Simulation summary

| Compound | Symmetry | Case | Theory | Result | observed |
|---|---|---|---|---|---|
| ordered Cd₀.₅Zn₀.₅Br₂ | P2/m | - | rev-vdW-DF2 | average electron effective mass 0.25 m_0 | - |
| HfMoP₂ | Imm2 | -2.4% uniaxial strain along [100] | DFT (PBE) | theoretical band gap 0.00 eV | - |
| Ga₃Li | Pm3̄m | -0.8% biaxial strain in the (111) plane | DFT (PBE) | a-axis lattice constant 4.073 Å; D_calc 5.310 g/cm^3; avg. NN distance r_NN 2.863 Å; shortest bond length from Li to its first coordination sphere 2.863 Å; distance from Li to its farthest first-shell neighbor 2.897 Å; out-of-plane strain ε_⊥ for the (111) orientation 0.949 % | - |
| Sn3S4Se2 | Cm | -0.75% biaxial strain in the (001) plane | DFT-LDA | harmonic average of the effective mass of holes over crystal directions 1.188 m_0 | - |
| CsAg₃O₂ | P3̄m1 | - | DFT (r2SCAN) | theoretical band gap 1.58 eV | - |
| MgCdS2 | P3m1 | +1.5% uniaxial strain along [11-20] | PBE+D4 | mean atomic volume 23.8 Å3/atom | - |
| Nb2Se5 | Pmmn | - | DFT (PBEsol) | mean atomic volume 29.1 Å3/atom | - |
| zinc-blende CdS | F-43m | - | PET-OMat-S (machine-learned potential) | mean atomic volume 26.1 Å3/atom | volume = 24.81 Å³/atom (diffraction) |